MnRhPdGa (#216) by revTPSS => electronic DOS in a window of about ±0.2 eV centered on the Fermi energy 0.551 states/eV per atom, average Fermi velocity 4.352 10⁵ m/s, spin polarization ratio near the Fermi energy -20.83 %, highest spin moment of any atom 3.758 μ_B
D023 MnPd3 (#139) by MS-B86bl (remark: not the ground state) => electronic DOS in a window of about ±0.2 eV centered on the Fermi energy 0.776 states/eV per atom, spin polarization ratio near the Fermi energy -9.80 %, highest spin moment of any atom 4.088 μ_B [experiment: ordered moment 4 μB (for Mn, give or take 0.2, by neutron diffraction, on a polycrystal)]
Ca2MgNi4Al3 (#115) by TASK => electronic DOS in a window of about ±0.2 eV centered on the Fermi energy 0.464 states/eV per atom
CaMnO2 (P4/mmm) by r2SCAN meta-GGA (remark: not the ground state) => electronic DOS in a window of about ±0.2 eV centered on the Fermi energy 0.185 states/eV per atom, average Fermi velocity 5.364 10⁵ m/s, spin polarization ratio near the Fermi energy 13.26 %, highest spin moment of any atom 3.507 μ_B
Co3Pd5 (#123) by r2SCAN meta-GGA => electronic DOS in a window of about ±0.2 eV centered on the Fermi energy 0.784 states/eV per atom, spin polarization ratio near the Fermi energy -64.13 %, highest spin moment of any atom 2.231 μ_B, μ_orb of the most magnetic element 0.101 μ_B
V2NiAl2B2 (#65) by DFT (PBEsol) => electronic DOS in a window of about ±0.2 eV centered on the Fermi energy 0.619 states/eV per atom
Sc5HfMn4 (#123) by r2SCAN+rVV10 => electronic DOS in a window of about ±0.2 eV centered on the Fermi energy 1.173 states/eV per atom, spin polarization ratio near the Fermi energy -31.37 %, highest spin moment of any atom 3.948 μ_B
B2 ruthenium aluminide (#221), (110) biaxial strain, ε = -1.6% by DFT (PBEsol) => electronic DOS in a window of about ±0.2 eV centered on the Fermi energy 0.746 states/eV per atom, average Fermi velocity 5.812 10⁵ m/s, strain energy 9.539 meV/atom, average in-plane stress (tensile positive) -7.470 GPa
Pt4Cu3Al (#139), (001) biaxial strain, ε = +1% by AM05 => electronic DOS in a window of about ±0.2 eV centered on the Fermi energy 0.372 states/eV per atom
TaNi3 (#59), uniaxial strain ∥ [100]: -2% by mBEEF => electronic DOS in a window of about ±0.2 eV centered on the Fermi energy 0.596 states/eV per atom
CmPt2 (#227), pressurized to 6 GPa by HSE06 hybrid DFT => electronic DOS in a window of about ±0.2 eV centered on the Fermi energy 0.310 states/eV per atom, spin polarization ratio near the Fermi energy 27.61 %, highest spin moment of any atom 6.930 μ_B
Fe3Ge (#221), uniaxial strain ∥ [001]: -2% by DFT-LDA => electronic DOS in a window of about ±0.2 eV centered on the Fermi energy 1.169 states/eV per atom, average Fermi velocity 1.828 10⁵ m/s, spin polarization ratio near the Fermi energy -41.19 %, highest spin moment of any atom 1.934 μ_B, magnetocrystalline anisotropy K per atom (K > 0 for an easy axis) -0.036 meV/atom, MAE per unit volume (positive for easy-axis anisotropy) -0.518 MJ/m³ [experiment: unstrained Fe3Ge (Pm-3m): ordered moment 2.2 μB (for Fe, magnetization and Mossbauer spectroscopy)]
ZrNbMnFe (#216) by DFT (PBEsol) => electronic DOS in a window of about ±0.2 eV centered on the Fermi energy 0.508 states/eV per atom, average Fermi velocity 2.648 10⁵ m/s, isotropic shear modulus μ (Hill approximation) 76.05 GPa, VRH-averaged elastic modulus E 203.0 GPa, C11 381.0 GPa, C12 116.7 GPa
Hf2Pt2Co2ZnGa (#115), [110] axis strained by +2.25%, remaining dimensions unchanged by DFT (PBEsol) => electronic DOS in a window of about ±0.2 eV centered on the Fermi energy 0.612 states/eV per atom, spin polarization ratio near the Fermi energy -14.07 %, highest spin moment of any atom 0.987 μ_B, σ (uniaxial, tension positive) 3.650 GPa
S (sulfur) (#166) by r2SCAN+D3(BJ) => electronic DOS in a window of about ±0.2 eV centered on the Fermi energy 1.040 states/eV per atom, average Fermi velocity 3.580 10⁵ m/s
VGe2 (vanadium digermanide) (#180), ε_biax = +2% in the (0001) plane, all other strains zero by DFT-LDA (remark: doubtful: the average over energy may be far from the value at the Fermi level itself, and can even change the other way) => electronic DOS in a window of about ±0.2 eV centered on the Fermi energy 0.615 states/eV per atom